DFT results

formula  space group  system  theory  remark  result  experiment
orthorhombic ZnCoF₄  Cmmm  -  DFT-PBEsol  -  net magnetic moment μ 0.5 μ_B/atom  -
orthorhombic Ca₂Ni₂Ta₃O₁₀  Fmm2  -  PBE+U  -  largest atomic spin magnetic moment 0.970 μB  -
HfTiAs2Br2  -  sheet, +2% biaxial strain in its plane  DFT-HSE06  -  calculated lowest direct bandgap 2.305 eV  -
orthorhombic CaFeOS  Cmc2₁  -1.5% biaxial (001) strain at constant perpendicular cell length  vdW-DF-cx  -  largest atomic spin magnetic moment 2.898 μB  -
rhombohedral ordered Ga₀.₇₅Al₀.₂₅As₀.₂₅Sb₀.₇₅  R3m  -  PET-MAD-S 1.6+D3(BJ) (machine-learned potential)  -  Voigt–Reuss–Hill shear modulus 32.59 GPa; modulus of elasticity (Hill average) 82.10 GPa; elastic tensor component C11 105.7 GPa; elastic tensor component C12 36.17 GPa; elastic tensor component C13 27.78 GPa; elastic tensor component C33 117.1 GPa  -
In4PAs2Sb  Pmm2  -  DFT-PBEsol  -  lattice parameter along the a axis 4.341 Å; b 8.717 Å; length of lattice vector c 6.127 Å; crystal density 5.457 g/cm3; average distance from each atom to its closest neighbor 2.617 Å; shortest In–X distance (X in the first shell) 2.550 Å  -
tetragonal AuIn₂Sn₂  I4/mmm  -  PET-OMAD-S (machine-learned potential)  without LO-TO splitting  highest-frequency Γ mode without LO–TO splitting 116 cm⁻¹  -
hexagonal SnO₂  P6₂22  -  SevenNet-0 (machine-learned potential)  -  average volume per atom 23 Å³ per atom  SnO2 (P42/mnm): volume 11.97 Å³/atom (diffraction)
1T-HfSe2  P-3m1  -  vdW-DF-cx  -  compression modulus 38 GPa  -
trigonal ordered InAs₀.₅Sb₀.₅  P3m1  -  PBE+D4  without LO-TO splitting  highest-frequency Γ mode without LO–TO splitting 204 cm⁻¹  -
orthorhombic PdReS₄  Imma  -  DFT-PBE  doubtful: it includes the strain energy of another functional's geometry  formation enthalpy -0.2 eV atom⁻¹  -
wurtzite GaP  P6₃mc  uniaxial strain ε = +0.8% along [112̄0]  DFT (LDA)  -  effective mass of electrons 0.17 mₑ  GaP (F-43m): electron mass 0.25 m_e (n-type, cyclotron mass, B along [100], pulsed-field cyclotron resonance)